Simulation summary

Task: estimate the r²SCAN result for Au1 O3 V1 (space group Imma, no. 74).
Answer: density 5.15 g/cc, energy above the convex hull of competing phases 81 meV per atom and E$_{coh}$ 5.00 eV atom⁻¹

Q: What does r2SCAN with spin-orbit coupling give for RhPTe (space group P213) (temperature: 600, doping: 21)?
A: The conductivity mass for n-type doping of 10²¹ cm⁻³ at 600 K is 1.50 m_0, the peak thermoelectric power factor (PF) for electrons at 600 K with a constant relaxation time of 10 fs is 64.0 μW/(cm K²), the (S²σ)_max for electron doping along the highest-PF axis (CRTA, τ = 10 fs, T = 600 K) is 64.0 μW/(cm K²), the conductivity mass for p-type doping of 10²¹ cm⁻³ at 600 K is 0.51 m_0, the p-type power factor maximised over carrier concentration at 600 K for a 10 fs scattering time is 55.6 μW/(cm K²) and the maximum p-type power factor along the best axis at 600 K (τ = 10 fs) is 55.6 μW/(cm K²).

Task: estimate the r²SCAN result for 3R-CuRhO$_{2}$.
Answer: net spin moment 0.00 Bohr magnetons per atom

Q: What does HSEsol give for Ga1 I7 S1 (space group Pc, no. 7)?
A: The calculated bandgap energy is 2.43 eV.

Q: What does r²SCAN give for CaMnGe (space group Pnma)?
A: The net spin moment is 0.00 Bohr magnetons per atom.

Task: estimate the r2SCAN+rVV10 result for CdP2 (space group P43212).
Answer: density 4.80 g/cc, energy above the convex hull of competing phases 106 meV per atom and E$_{coh}$ 2.88 eV atom⁻¹
As measured, CdP2 (α, Pna21) has a density of 4.19 g/cm³ (single crystal, directly measured density).

Task: estimate the r²SCAN result for the ordered Ga$_{0.2}$Al$_{0.8}$N(11$\bar{2}$0) surface (space group R3m, no. 160).
Answer: ionization energy 5.62 eV

Task: estimate the r2SCAN+U result for FeSbO4 (space group Pbcn).
Answer: maximum magnetic moment on an individual atom 4.05 Bohr magnetons, spontaneous magnetization 0.00 T and energy of the lowest non-ferromagnetic order relative to the ferromagnetic state -89 meV per magnetic atom

Q: What does r²SCAN give for Ba3 La1 Mo2 O12 V2 (space group Pn$\bar{3}$m, no. 224)?
A: The density is 6.75 g/cc, the energy above the convex hull of competing phases is 50 meV per atom, the E$_{coh}$ is 6.12 eV atom⁻¹ and the N(E$_{F}$) is 0.23 per eV per atom.

Task: estimate the HSE06 result for Ga2 S3 Sn1 (space group P3m1, no. 156).
Answer: calculated minimum direct band gap 2.45 eV and calculated band gap in the presence of spin-orbit coupling 1.95 eV

Task: estimate the r2SCAN, from the optical spectrum result for BaSr2BiF4 (space group P4/mmm).
Answer: intraband plasma frequency 3.45 eV

Q: What does HSE06 give for Pb2 Se11 (space group P2$_{1}$, no. 4)?
A: The smaller of the electron and hole polar-phonon scattering rates is 51.0 per ps.

Q: What does r²SCAN give for the Ni1 Pt1 S2(120) surface (space group P4$_{2}$/m, no. 84) (no spin) (remark: perhaps lowered by a distortion)?
A: The surface energy σ is 0.92 J/m^2.

Q: What does HSE06 give for La4 Si3 (space group I$\bar{4}$3d, no. 220)?
A: The E$_{f}$ is -0.77 eV atom⁻¹.

Q: What does derived from AMSET without the carriers' screening of phonons (r2SCAN's bands fitted to HSE06's, with spin-orbit coupling), and from the phonons' Boltzmann equation (r2SCAN+rVV10) give for In1 Se2 Tl1 (space group R3m, no. 160) (temperature: 300)?
A: The peak dimensionless figure of merit for electron carriers at 300 K with the calculated phonon thermal conductivity κ$_{ph}$ is 0.27.

Task: estimate the r²SCAN result for Cu2 H1 Mg3 (space group I4/mmm, no. 139).
Answer: net spin moment 0.00 Bohr magnetons per atom

Task: estimate the r2SCAN+DMFT at 600 K with a fixed double counting result for Co3 Mn1 Y2 (space group R$\bar{3}$m, no. 166) (double counting: fixed, bands: r2scan, kelvin: 600, wavelength: 5000).
Answer: band gap in the paramagnetic state (DMFT optics) 0.0 eV, R(5000 nm) from DMFT 83 %, DMFT absorption coefficient at 5000 nm 27.1 per μm, DMFT optical conductivity integrated up to 0.5 eV, normalized to the band-structure value 98 %, flat-surface solar absorptivity calculated by DMFT 36 % and T$_{vis}$ of a 10 nm metal film from DMFT 21 %

Q: What does AMSET (on r2SCAN's bands) give for LaGaGeO5 (space group Pbam) (wavelength: 193, thickness: 1200, diameter: 40, bias: 3, gap: G0W0, bands: semilocal)?
A: The photodiode electron mobility μ$_{n}$ is 118.9 cm2/V·s and the hole drift mobility in the photodiode is 4.7 cm2/V·s.

Q: What does r2SCAN, of the electrons alone, at long wavelengths give for Mg1 Mo1 O4 (space group C2/m, no. 12)?
A: The birefringence Δn is 0.043 and the RI is 1.560.

Task: estimate the HSE06 result for O3 Sb1 Sr1 (space group R$\bar{3}$, no. 148).
Answer: calculated bandgap energy 2.10 eV

Q: What does r²SCAN give for F11 H4 O15 Tm15 (space group P3m1, no. 156)?
A: The E$_{f}$ is -3.81 eV atom⁻¹.

Q: What does r²SCAN give for B3 Ir4 (space group Fmm2, no. 42)?
A: The calculated bandgap energy is 0.00 eV.

Q: What does r2SCAN's bands fitted to HSE06's (with spin-orbit coupling) give for Ag2PdO3 (space group C2/m)?
A: The band-gap energy of the bands employed, from HSE06 with spin-orbit coupling (SOC) is 1.16 eV.

Q: What does full matrix elements in PBEsol, on HSE06's bands give for KIrTe2 (space group R-3m) (carriers: electrons)?
A: The μ$_{n}$ computed using full matrix elements is 540 cm2/V·s.

Task: estimate the evGW0 from r2SCAN result for Ga2 S3 (space group Imm2, no. 44).
Answer: lowest direct quasiparticle bandgap at the evGW₀ level 3.35 eV
Experiment gives Ga2 S3 (Cc) a band gap of 3.2 eV.

Task: estimate the r2SCAN+U result for Cu10 O6 Sr1 (space group Aea2, no. 41).
Answer: calculated minimum direct band gap 1.33 eV

Task: estimate the r²SCAN result for Ba2Ag3InSn4 (space group P-4m2).
Answer: cell volume per atom 27.5 A^3/atom

Q: What does Boltzmann equation in PET-MAD, on a structure that the potential relaxed and DFT didn't give for Cu1 Lu1 Se2 (space group P3m1, no. 156) (temperature: 300)?
A: The ratio of coherences' conductivity κ$_{C}$ to total lattice thermal conductivity at 300 K (Boltzmann equation, machine-learned force field) is 2.54 %, the relative weight of the four-phonon channel in the scattering of phonons that carry heat, from MLIP-based Boltzmann transport at 300 K is 11.8 %, the Λ$_{50}$ at 300 K (phonon BTE, MLIP) is 62.1 nm, the lattice thermal conductivity κ$_{a}$ at 300 K (Boltzmann transport, ML potential) is 3.98 W m-1 K-1, the MLIP-BTE κ$_{l}$ ∥ b at 300 K is 3.98 W m-1 K-1 and the c-axis lattice thermal conductivity at 300 K from the Boltzmann transport equation with a machine-learned potential is 2.70 W m-1 K-1.

Q: What does HSE06 give for ordered PbSe$_{0.5}$S$_{0.5}$ (space group R$\bar{3}$m, no. 166)?
A: The calculated bandgap energy is 0.82 eV.
In the lab, PbSe0.5S0.5 (alloy, Fm-3m) shows a band gap of 0.33 eV (300 K).

Q: What does HSE06 give for Cu2 O3 Pt2 (space group I4$_{1}$/amd, no. 141) (temperature: 300)?
A: The maximum directional lattice thermal conductivity κ$_{lat}$ at T = 300 K (BTE with HSE06 force constants) is 32.26 W m-1 K-1, the isotopically pure mean κ$_{L}$ at 300 K (HSE06, BTE) is 31.63 W m-1 K-1, the four-phonon scattering fraction for heat-carrying phonons at 300 K (BTE, HSE06) is 16.3 %, the phonon mean free path at 50% cumulative lattice thermal conductivity at 300 K (BTE, HSE06) is 124.0 nm, the a-axis lattice thermal conductivity at 300 K (BTE, HSE06) is 32.26 W m-1 K-1 and the BTE-calculated LTC along the b axis at 300 K using HSE06 is 32.26 W m-1 K-1.

Q: What does rev-vdW-DF2 give for Bi1 Te5 (space group Cmcm, no. 63)?
A: The density is 7.09 g/cc, the energy above the convex hull of competing phases is 61 meV per atom and the N(E$_{F}$) is 0.52 per eV per atom.

Q: What does DD-r2SCANH with spin-orbit coupling give for Ge2 In1 P1 (space group Cm, no. 8)?
A: The excess of the smallest direct bandgap over the fundamental bandgap at the DD-r2SCANH level is 0.03 eV.